Simulation summary

Task: estimate the r2SCAN result for ordered Ba$_{0.5}$Ca$_{0.5}$PdAl$_2$ (Amm2).
Answer: DOS within ~0.2 eV of E$_F$ 0.366 states/eV per atom

Task: estimate the HSEsol result for NaMgLa$_2$ (Pmm2).
Answer: DOS within ~0.2 eV of E$_F$ 0.713 states/eV per atom and average v$_F$ 4.600 10⁵ m/s

Task: estimate the N12 result for Y2Au3Zn (R-3m).
Answer: DOS within ~0.2 eV of E$_F$ 0.667 states/eV per atom

Task: estimate the r2SCAN result for Nb$_2$Zr$_2$C$_3$ (R3m).
Answer: DOS within ~0.2 eV of E$_F$ 0.417 states/eV per atom

Q: What does BEEF-vdW give for Ti2SSeTe2 (Pm)?
A: The DOS within ~0.2 eV of E$_F$ is 0.405 states/eV per atom.

Task: estimate the HSE06 result for SrMgAg2In2 (P-3m1) (+1.5% shear strain between [1-100] and [0001]).
Answer: DOS within ~0.2 eV of E$_F$ 0.372 states/eV per atom, energy relative to the unstrained structure 0.299 meV per atom and shear stress τ 0.248 GPa

Q: What does r2SCAN give for CaMg2Ag2 (I4/mmm) (+2% biaxial strain in the (100) plane, other dimensions held)?
A: The DOS within ~0.2 eV of E$_F$ is 0.469 states/eV per atom, the energy relative to the unstrained structure is 6.135 meV per atom and the average in-plane stress (σ$_{xx}$ + σ$_{yy}$)/2 (tensile > 0) is 2.012 GPa.

Q: What does HISS give for CuAl (Pm-3m) (+2.4% biaxial strain in the (001) plane, other dimensions held)?
A: The DOS within ~0.2 eV of E$_F$ is 0.288 states/eV per atom, the average v$_F$ is 9.297 10⁵ m/s and the average in-plane stress (σ$_{xx}$ + σ$_{yy}$)/2 (tensile > 0) is 4.752 GPa.

Q: What does HSE06 give for CaFe$_2$Si$_2$ (I4/mmm) (+1% uniaxial strain along [100])?
A: The DOS within ~0.2 eV of E$_F$ is 0.398 states/eV per atom, the DOS spin polarization near E$_F$ is -19.61 % and the highest spin magnetic moment among all atomic sites is 3.042 μB.

Task: estimate the LDA (VWN) result for Ti$_3$Mo$_2$ (R-3m) (+1% biaxial strain in the (0001) plane).
Answer: DOS within ~0.2 eV of E$_F$ 1.299 states/eV per atom

Task: estimate the PBEsol result for Hf2ZrCN2 (P3m1) (+3% uniaxial strain along [11-20]).
Answer: DOS within ~0.2 eV of E$_F$ 0.270 states/eV per atom, energy relative to the unstrained structure 13.41 meV per atom and longitudinal stress in uniaxial tension (+) or compression (−) 11.94 GPa

Task: estimate the AM05 result for Pb2GeSi7 (R3m) (on the lattice of Sn2GeSi7).
Answer: DOS within ~0.2 eV of E$_F$ 0.110 states/eV per atom

Q: What does HSE06 give for Ag2GaSn (P4/mmm)?
A: The DOS within ~0.2 eV of E$_F$ is 0.266 states/eV per atom and the average v$_F$ is 13.30 10⁵ m/s.

Q: What does vdW-DF give for V5Zn (Cmmm) (on the lattice of V5Au)?
A: The DOS within ~0.2 eV of E$_F$ is 1.168 states/eV per atom.

Q: What does HSE06 give for Pd$_2$CuZn (C2/m)?
A: The DOS within ~0.2 eV of E$_F$ is 0.312 states/eV per atom and the average v$_F$ is 8.290 10⁵ m/s.

Q: What does TM give for Al (+3.38% shear strain between [001] and [110])?
A: The DOS within ~0.2 eV of E$_F$ is 0.375 states/eV per atom, the average v$_F$ is 14.49 10⁵ m/s, the Drude plasma energy ħω_p averaged over directions is 12.16 eV, the ρ × λ (directional average) is 5.274 10⁻¹⁶ Ω m², the energy relative to the unstrained structure is 3.338 meV per atom and the shear stress τ is 2.300 GPa.
Experiment gives unstrained Al (Fm-3m) a plasma energy of 14.98 eV and a product of resistivity and mean free path of 7.6 10⁻¹⁶ Ω m² (single crystal, by Fuchs' model, residual resistivity against thickness).

Task: estimate the MS-B86bl result for ordered Ta$_{0.5}$Nb$_{0.5}$Cr$_2$ (F-43m) (on the lattice of HfNbCr4).
Answer: DOS within ~0.2 eV of E$_F$ 1.010 states/eV per atom

Task: estimate the r2SCAN result for CdAlB4 (P6/mmm).
Answer: DOS within ~0.2 eV of E$_F$ 0.142 states/eV per atom

Q: What does PBEsol give for InAu$_2$Bi (Pm)?
A: The DOS within ~0.2 eV of E$_F$ is 0.393 states/eV per atom and the average v$_F$ is 9.369 10⁵ m/s.

Task: estimate the PBEsol+SOC result for Hf$_4$PtCu (P4/mmm).
Answer: DOS within ~0.2 eV of E$_F$ 0.599 states/eV per atom

Q: What does HSE06 give for SnSi3 (Cmcm) (-2.25% biaxial strain in the (100) plane, other dimensions held)?
A: The DOS within ~0.2 eV of E$_F$ is 0.145 states/eV per atom.

Q: What does PBEsol give for TiTaInC (P-6m2)?
A: The DOS within ~0.2 eV of E$_F$ is 0.331 states/eV per atom, the G$_{Hill}$ is 107.5 GPa, the Young's modulus (Voigt–Reuss–Hill average) is 265.7 GPa, the C$_{11}$ is 315.6 GPa, the C$_{12}$ is 101.3 GPa and the C$_{13}$ is 97.27 GPa.

Q: What does rev-vdW-DF2 give for Pt$_2$B (P6$_3$/mmc)?
A: The DOS within ~0.2 eV of E$_F$ is 0.594 states/eV per atom.

Task: estimate the BLYP result for IrAg$_2$Cu$_3$ (P2/m).
Answer: DOS within ~0.2 eV of E$_F$ 0.649 states/eV per atom

Task: estimate the HSE06 result for Ti7Ge (Pm-3).
Answer: DOS within ~0.2 eV of E$_F$ 0.942 states/eV per atom

Task: estimate the r2SCAN+rVV10 result for BaRh$_2$Sb (R-3m).
Answer: DOS within ~0.2 eV of E$_F$ 0.403 states/eV per atom and average v$_F$ 4.362 10⁵ m/s

Task: estimate the HSE06 result for MnPt2 (Immm) (remark: not the ground state).
Answer: DOS within ~0.2 eV of E$_F$ 0.475 states/eV per atom, DOS spin polarization near E$_F$ -15.93 % and highest spin magnetic moment among all atomic sites 4.378 μB

Q: What does HSE06 give for CaCu$_2$GaSi (I4mm)?
A: The DOS within ~0.2 eV of E$_F$ is 0.303 states/eV per atom.

Q: What does HSE06 give for In$_4$NP$_3$ (R3m) (+3% biaxial strain in the (0001) plane, other dimensions held) (remark: doubtful: the average over energy may be far from the value at the Fermi level itself, and can even change the other way)?
A: The DOS within ~0.2 eV of E$_F$ is 0.034 states/eV per atom.

Q: What does PBEsol give for HfPtNiZn (F-43m)?
A: The DOS within ~0.2 eV of E$_F$ is 0.560 states/eV per atom and the average v$_F$ is 5.158 10⁵ m/s.

Task: estimate the r2SCAN result for InHfZn (I4mm).
Answer: DOS within ~0.2 eV of E$_F$ 0.469 states/eV per atom, average v$_F$ 5.737 10⁵ m/s, Drude plasma energy ħω_p averaged over directions 5.052 eV, ω$_p$ (basal plane) 5.735 eV, Drude ħω_p (c-axis component) 3.287 eV and ρ × λ (directional average) 13.11 10⁻¹⁶ Ω m²

Task: estimate the TM result for PtAg$_2$Cu$_3$ (P2/m) (on the lattice of NiAg2Cu3).
Answer: DOS within ~0.2 eV of E$_F$ 0.304 states/eV per atom